First-principles data

When VCu3 (#194) is calculated with r2SCAN meta-GGA, the volume is 12.5 Å³ per atom.
When TaNb3Co2Si4 (Cm) is calculated with DFT (PBEsol), the volume is 13.8 Å³ per atom.
We ran PET-OMat-S (machine-learned potential) on Fe5Co2Ni5 (C2/m) and found that its volume is 11.2 Å³ per atom.
We ran MACE-MPA-0 (machine-learned potential) on Ni7Sn (Fm-3m) (at 3 GPa) and found that its volume is 11.7 Å³ per atom.
When AuZn2Sn (#123) is calculated with DFT-LDA, the volume is 17.5 Å³ per atom.
When AuVF6 (#148) is calculated with DFT (PBEsol), the volume is 14.1 Å³ per atom.
We ran rVV10 on C18H12CuS12 (#2) and found that its volume is 12.6 Å³ per atom. Experimentally, C18H12CuS12 (P-1) has a volume of 12.90 Å³/atom (293 K, diffraction).
We ran DFT (PBEsol) on delta-Pd2Al3 (uniaxially strained by -2% along [1-100]) and found that its volume is 15.6 Å³ per atom.
We ran SevenNet-0 (machine-learned potential) on YbNi2Ge2 (#139) (uniaxially strained by -1.5% along [001]) and found that its volume is 16.2 Å³ per atom.
We ran DFT (PBEsol) on Ba2Ga3Ge (#44) and found that its volume is 27.4 Å³ per atom.
We ran DFT (PBEsol) on SrHg2Ga2 (P4/nmm) (+1% biaxial strain in the (110) plane) and found that its volume is 23.5 Å³ per atom.
When nickel trialuminide (#194) is calculated with DFT (PBEsol), the volume is 14.2 Å³ per atom.
We ran r2SCAN meta-GGA on Hg3Cu7 (C2/m) (-1.5% uniaxial strain along [001]) and found that its volume is 14.3 Å³ per atom.
We ran MS1 on cesium hexafluoroiodate(V) (#148) and found that its volume is 20.0 Å³ per atom.
When ordered Sc3Zr0.5Ti0.5 (#25) is calculated with DFT (PBEsol), the volume is 22.4 Å³ per atom.
When Li2Ge2Te3 (#12) is calculated with PET-MAD-S 1.6 (machine-learned potential), the volume is 28.9 Å³ per atom.
We ran r2SCAN+rVV10 on W2CrTe4Se2 (P3m1) and found that its volume is 24.8 Å³ per atom.
When Pb2CdSnS4 (#99) ((001) plane strained biaxially by +0.5%) is calculated with r2SCAN meta-GGA, the volume is 25.1 Å³ per atom.
When Ir4Cu5Al3 (#156) is calculated with DFT (PBEsol), the volume is 13.1 Å³ per atom.
When FeCo4Pd2Pt3 (#25) (at 15 gigapascals) is calculated with EAM (force field), the volume is 12.2 Å³ per atom.
We ran PET-OMat-S+D3(BJ) (machine-learned potential) on CaMgTi4O10 (Amm2) (-0.5% uniaxial strain along [001]) and found that its volume is 13.9 Å³ per atom.
When FePd6Sb (#123) ((001) plane strained biaxially by +3%) is calculated with SevenNet-0 (machine-learned potential), the volume is 15.9 Å³ per atom.
We ran rVV10 on C10H6S2 (#2) and found that its volume is 11.1 Å³ per atom. As measured, C10H6S2 (P-1) has a volume of 11.80 Å³/atom (298 K, diffraction).
We ran DFT (PBEsol) on ZrTiCo2 (Fm-3m) (-1.6% biaxial strain in the (111) plane) and found that its volume is 14.0 Å³ per atom.